First-principles data

Compound & Space group & System & Theory & Remark & Result & lab value \\
\hline
ZrSnSSe3 & Cm & sheet, 2 layers & LDA & doubtful & electron affinity (EA) 5.63 eV & - \\
Al$_{5}$P$_{2}$As$_{3}$ & #160 & - & PBEsol & - & average electron effective mass 0.32 m0 & - \\
SrAu$_{2}$ & #191 & (11$\bar{2}$0) surface plane, 12.0 Å thin film & WC & - & N(E) within ~0.2 eV of E$_{F}$ 0.270 states/eV per atom & - \\
MgZnO$_{2}$ & - & film with its surfaces parallel to the (001) planes, ~11 Å thick, outermost Zn replaced by Cu & PBEsol & - & calculated bandgap 0.00 eV & - \\
Co$_{5}$Cu & #8 & - & PBE & - & length of lattice vector a 9.216 Å; lattice parameter b 2.512 Å; c 5.926 Å; crystal density 8.991 g/cc; mean nearest-neighbour distance 2.463 Å; β (conventional cell) 105.3 ° & - \\
calcium carbide-II & #15 & (010) surface plane, 8.2 Å thin film & PBE0@PBE & - & VBM depth below vacuum 6.62 eV & - \\
ZrTiN$_{2}$I$_{2}$ & #25 & 2D sheet, 2-layer & PBE+D3(BJ) & doubtful & electron affinity (EA) 4.96 eV & - \\
MgFeF$_{4}$ & #65 & (010) surface plane, 6.8 Å thin film & PBEsol & - & mean nearest-neighbour distance 1.959 Å; vertical distance between the film's topmost and bottommost nuclei 6.565 Å; shortest interatomic contact 1.917 Å & - \\
potassium dichloroiodate & #14 & neutral $\mathrm{Cl_{I}}$ center (3-fold site), 32-atom simulation cell, with respect to the elemental phases & PBEsol & - & formation energy 0.49 eV & - \\
MgZnSe$_{2}$ & #166 & neutral $\mathrm{Se_{i}}$ center, 28-atom simulation cell, with respect to the elemental phases & r²SCAN+SOC & doubtful: it includes the strain energy of another functional's geometry & formation energy 1.84 eV & - \\
AgAl & #166 & (11$\bar{2}$0) surface plane, 13.3 Å thin film & LDA & - & E$_{surf}$ 1.11 J m⁻² & - \\
rhombohedral Bi & R-3m & (11-20) surface, 9.2 Å film & WC & - & calculated bandgap 0.00 eV & bulk Bi (R-3m): smallest direct gap 0.01 eV (semimetal, gap at L point, approximate) \\
BeCd2SSe2 & Imm2 & - & PBEsol & doubtful & average high-frequency dielectric constant 7.011; directionally averaged long-wavelength refractive index 2.648 & - \\
gallium telluride & - & $\mathrm{Bi_{Te}}$ center in a sheet, substituted fraction x = 1/18 & rSCAN & - & maximum local spin moment 0.144 μB & - \\
RuCuAl4 & P4/mmm & - & PET-OMAD-S (machine-learned potential) & - & atomic volume 16.1 Å³ per atom & - \\
HfSSe & P3m1 & sheet, 2 layers & PBE+D3(BJ) & - & calculated bandgap 0.64 eV & - \\
MnP-type tungsten phosphide & #62 & (100) surface plane, 5.7 Å thin film & vdW-DF-C09 & - & N(E) within ~0.2 eV of E$_{F}$ 0.538 states/eV per atom & - \\
Ge$_{2}$SeTe & #8 & (010) surface plane, 8.1 Å thin film & r2SCAN & - & mean nearest-neighbour distance 2.588 Å; vertical distance between the film's topmost and bottommost nuclei 6.241 Å; shortest interatomic contact 2.474 Å & - \\
AuAgI$_{2}$ & #160 & (11$\bar{2}$0) surface plane, 4.6 Å thin film & revPBE & - & electron affinity (EA) 3.07 eV & - \\
GaAlN$_{2}$ & #156 & (11$\bar{2}$0) surface plane, 6.3 Å thin film & PBEsol & - & E$_{surf}$ 2.10 J m⁻² & - \\
In$_{3}$AlN$_{3}$P & #6 & - & PBEsol & - & calculated E$_{LUMO}$ − E$_{HOMO}$ 0.000 eV & - \\
In$_{4}$S$_{3}$Te$_{3}$ & #8 & 2D sheet, 1L nanosheet & PET-OMat-S+D3(BJ) (machine-learned potential) & - & formation energy per atom -0.36 eV atom⁻¹ & - \\
In$_{3}$GaO$_{6}$ & #146 & neutral $\mathrm{v_{In}}$ center (site 2 of 3), 40-atom host supercell & PBE & - & M$_{tot}$ per cell 3 μB; maximum local spin moment 0.468 μB & - \\
SrAs2O6 & P-31m & (11-20) surface, 7.4 Å film & PBE & - & electron affinity (EA) 4.87 eV & - \\
LiSrIn$_{3}$P$_{4}$ & #215 & - & PW91 & - & calculated bandgap 0.45 eV & - \\
Al5P4As & I-4 & (100) surface, 13.1 Å film & PBEsol & - & E$_{surf}$ 1.53 J m⁻² & - \\
zabuyelite (lithium carbonate) & - & - & PBE & - & length of lattice vector a 8.373 Å; lattice parameter b 5.016 Å; c 6.320 Å & a = 8.345, b = 4.975, c = 6.16 Å (4 K, neutron powder diffraction, on the paper's own axes) \\
CdGa2 & P-3m1 & Al substituting for Ga, 1 in 18 & PBE & doubtful & N(E) within ~0.4 eV of E$_{F}$ 0.346 states/eV per atom & - \\
hcp Ni & P63/mmc & (0001) surface, 8.2 Å film & PBE & - & calculated bandgap 0.00 eV & bulk Ni (Fm-3m): band gap 0 eV (a metal, no gap) \\
Cd$_{3}$F$_{2}$Br$_{3}$Cl & #42 & - & PBEsol & - & formation energy per atom -1.26 eV atom⁻¹ & - \\
Ti$_{2}$InN$_{3}$ & #164 & - & PBEsol & - & N(E) within ~0.4 eV of E$_{F}$ 0.285 states/eV per atom & - \\
bcc iron & #229 & (001) surface plane, 11.3 Å thin film & EAM (force field) & - & E$_{surf}$ 1.79 J m⁻² & Fe (Im-3m): mean surface energy 2.1 J/m² (generally measured just below the melting point) \\